Calculated properties

## alumotantite (aluminium tantalate), Ta interstitial
r2SCAN with HSE06 band edges results
remark: further charges may be stable
E(5+/3+) - E_VBM: 3.77 eV
E_CBM - E(5+/3+): 1.19 eV
E(3+/+) - E_VBM: 3.84 eV
E_CBM - E(3+/+): 1.12 eV
E(+/0) - E_VBM: 4.00 eV
E_CBM - E(+/0): 0.96 eV

## Ag2ZnGeTe4 [I-4], (112) surface, ending in half a plane of Te over 2 Te and Ag2ZnGe and, on the other side, ending in half a plane of Te over Ag2ZnGe
r2SCAN+rVV10 results
mean surface energy γ: 0.53 J m-2
mean direction-averaged surface stress (tensile positive): -0.1 N/m

## CaV4O9 [P4/n]
r2SCAN+U results
nearest-neighbour V–O distance: 1.61 Å
nearest-neighbour Ca–O distance: 2.42 Å

## Ag₃As₀.₇₅P₀.₂₅O₄ [P4̄3n, cubic], random-alloy phase
DFT-HSE06 results
remark: The cell didn't keep the structure that is given, since the atoms of one kind of site moved 0.27 Å together, so its values are those of a distorted form
computed minimum direct band gap: 1.73 eV

## silver zinc phosphate [P2₁/c, monoclinic], H in an interstitial position
DD-RSH-CAM results
E(+/-) - E_VBM: 4.63 eV
E_CBM - E(+/-): 1.38 eV

## sodium tetrachlorogallate [P2₁2₁2₁, orthorhombic], Cl vacancy (v_Cl) diffusion, ion charge: -1, path: the easiest
HSE06 on a learned potential's paths results
migration energy: 0.53 eV

## antimony triselenide [P2₁/c, monoclinic], (0 2 1) surface, terminated by 2 Se, with Sb beneath, from the bulk band edges
r2SCAN+rVV10 results
ionization potential (IP): 5.85 eV
observed: Sb2Se3 (orthorhombic, Pbnm setting, Pnma): ionisation energy = 5.13 eV ((100) face, XPS valence band edge and secondary electron cut-off)

## α-aluminum oxide, Si-on-Al substitution paired with a Zn-on-Al substitution
PBE0 results
remark: some electrons of Si_Al–Zn_Al(-4) may be the host's own; Si_Al–Zn_Al(-4) may not be converged; some electrons of Si_Al(-3) may be the host's own
binding energy of the complex (Si_Al³⁻ + Zn_Al⁻ -> (Si_Al–Zn_Al)⁴⁻, energy released on pairing): -0.60 eV

## Ag₂MgSiS₄ [I4̄, tetragonal], antisite Mg on the Ag sublattice, at (0, 0, 0) on Wyckoff site 2a, growth optimized to form this defect
r2SCAN with HSE06 band edges results
formation energy E_f of the defect with charge +1 for a Fermi level at the top of the valence band: -0.66 eV
formation energy E_f of the defect with charge 0 for a Fermi level at the top of the valence band: 2.21 eV
formation energy E_f of the defect with charge -1 for a Fermi level at the top of the valence band: 5.47 eV

## SrMgAsF [P4/nmm], (101) surface, ending in As over MgF, from the bulk band edges
DFT-r2SCAN results
ionization potential (IP): 5.11 eV

## gallium(III) arsenide, S-on-As substitution, in the growth environment that most promotes this defect
r2SCAN with HSE06 band edges results
remark: further charges may be stable
formation energy E_f of the defect with charge +1 for a Fermi level at the top of the valence band: -0.10 eV
formation energy E_f of the defect with charge 0 for a Fermi level at the top of the valence band: 1.25 eV

## IGZO [P2/m, monoclinic], Al-on-Ga substitution, long-range-ordered alloy
DFT-HSE06 results
remark: shallow levels aren't counted
only thermodynamically stable charge state: 0 e